CdHg2Te3 (space group Cc), Tl substituting for Cd, 1 in 6 / PBEsol / calculated energy separation between the highest filled and lowest empty states 0.000 eV
Cs2 H2 S4 Th1 (space group P-1), P substitutional on S (PS) (next to 2 Th), 1 in 16 / HISS / calculated energy separation between the highest filled and lowest empty states 1.731 eV / total spin moment m<sub>s</sub> of the cell 1 μ_B / largest local magnetic moment (spin contribution) 0.605 μ_B
ordered K<sub>2.5</sub>Li<sub>0.5</sub>Sb<sub>0.5</sub>As<sub>0.5</sub> (space group R3m) / HSE06 / E<sub>mix</sub> (ref. K<sub>5</sub>LiSb<sub>2</sub> and K<sub>5</sub>LiAs<sub>2</sub>, both R-3m) 3.281 meV per atom
ordered Sn<sub>0.5</sub>Si<sub>0.5</sub> (space group P2<sub>1</sub>) / LDA (remark: doubtful: it includes the strain energy of another functional's geometry) / formation enthalpy 0.2 eV per atom
Ir1 Pb2 Sn2 (space group Pnc2) / vdW-DF2 / V/N 30 A^3/atom
MnFe2Si (space group Fm-3m), Nb substituting for Si, 1 in 8 / LDA / D(E) averaged from about 0.4 eV below to about 0.4 eV above E<sub>F</sub> 0.959 states/eV per atom / degree of spin polarisation around E<sub>F</sub> 72.19 % / total spin moment m<sub>s</sub> of the cell 24.55 μ_B / largest local magnetic moment (spin contribution) 2.284 μ_B
Bi2 Ge2 S2 Te3 (space group R3m) / DD-PBE0 / calculated largest spacing between adjacent energy levels near the Fermi level 0.587 eV / calculated energy separation between the highest filled and lowest empty states 0.587 eV
Ag3 Al5 (space group P2/m), neutral Al-on-Ag antisite (AlAg) (next to 5 Ag and 7 Al), 32-atom cell / LDA / D(E) averaged from about 0.4 eV below to about 0.4 eV above E<sub>F</sub> 0.306 states/eV per atom
Bi2 Ca1 S4 (space group R-3m) / r2SCAN / calculated lowest direct band-gap energy E<sub>dir</sub> 1.664 eV
Ga3 Ge2 O14 Pb3 Sb1 (space group P321), neutral vacant Ga site (VGa), 46-atom cell / HSE06 / average nearest-neighbor outward relaxation at the defect site 0.280 Å / maximum host-atom displacement 1.156 Å
Ag1 Au1 La2 Mg4 (space group Amm2), Al substitutional on Mg (AlMg) (next to 2 Ag, 1 Au, 5 La and 4 Mg), 1 in 16 / r2SCAN / unit-cell edge length a 8.075 Å / unit cell dimension b 4.644 Å / unit-cell edge length c 10.54 Å / average distance from the impurity site to the 12 nearest atoms 3.235 Å / change in cell volume per atom -1.100 %
Mo7 W5 (space group C2/m), Nb substitutional on W (NbW) (next to 6 Mo and 2 W), 1 in 15 / LDA (remark: doubtful) / D(E) averaged from about 0.4 eV below to about 0.4 eV above E<sub>F</sub> 0.547 states/eV per atom
CuInGa4O8 (space group F-43m), neutral O vacancy (next to 3 Ga and 1 In), 28-atom cell, from the pure elements / PBEsol / formation energy 3.8 eV
Ga1 Ti1(001) slab (space group I4<sub>1</sub>/amd), 4.8 Å film / HSE06 / D(E) averaged from about 0.2 eV below to about 0.2 eV above E<sub>F</sub> 1.018 states/eV per atom
Ag1 Cu2 La8 (space group C2/m) / r²SCAN+SOC / D(E) averaged from about 0.4 eV below to about 0.4 eV above E<sub>F</sub> 1.007 states/eV per atom
Cu1 Sb1 Sr1 (space group P6<sub>3</sub>/mmc) / r2SCAN / V/N 26 A^3/atom
Co1 Ge1 Mn1 (space group P6<sub>3</sub>/mmc) / HSE06 / D(E) averaged from about 0.2 eV below to about 0.2 eV above E<sub>F</sub> 0.218 states/eV per atom / degree of spin polarisation around E<sub>F</sub> 3.23 % / largest local magnetic moment (spin contribution) 3.768 μ_B; vs expt.: ordered moment = 2.4 μB (hexagonal Ni2In-type, for Mn, NMR)
Cd2 Pb1 Se1 Te2(010) slab (space group Cm), 6.8 Å film / LDA (remark: doubtful: it includes the strain energy of another functional's geometry) / surface energy 0.3 J/m2
Bi1 Ni1 Te1(110) slab (space group Pmn2<sub>1</sub>), 12.7 Å film / PBEsol / D(E) averaged from about 0.2 eV below to about 0.2 eV above E<sub>F</sub> 0.584 states/eV per atom
Hf1 Mn2 S8 Zr2 (space group C2/m) / GAM / magnetic moment per atom 0.8 μ_B/atom
Ba1 Mn1 O7 P2 (space group P-1) / PBEsol / V/N 13 A^3/atom
Ga2 Se2 Te1 (space group I4<sub>1</sub>md), P substitutional on Se (PSe), 1 in 12 / r2SCAN / ΔE<sub>sub</sub> 1.8 eV
Cd1 Pb3 Se1 Te3(010) slab (space group Amm2), 22.0 Å film / r2SCAN (remark: doubtful: the cell's symmetry or starting geometry may have kept it from a lower structure) / E<sub>vac</sub> − E<sub>CBM</sub> 4.3 eV
Ir1 Ru5 Ti6 (space group Immm) / optB88-vdW (remark: doubtful: it includes the strain energy of another functional's geometry) / formation enthalpy -0.8 eV per atom